Simulation summary

ZnZr3Ti2 (P4/mmm, no. 123) by WC → density of states within about 0.2 eV of the Fermi energy 1.327 states/eV per atom
Ta2CrCu (Fm-3m, no. 225) by MACE-MPA-0 (machine-learned potential) (remark: without LO-TO splitting) → highest-frequency Γ mode without LO–TO splitting 232 cm⁻¹
Fe9Ge (C2/m), at 5 GPa by DFT-r2SCAN (remark: without LO-TO splitting) → highest-frequency Γ mode without LO–TO splitting 333 cm⁻¹
CsAlMo2O8 (P-3m1, no. 164) by DFT-HSE06 → a-axis lattice constant 5.561 angstrom, unit-cell parameter c 8.356 angstrom, crystallographic density Dx 3.559 g cm⁻³, average nearest-neighbour interatomic distance 1.886 angstrom; vs measured: a = 5.551, c = 8.037 Å (295 K)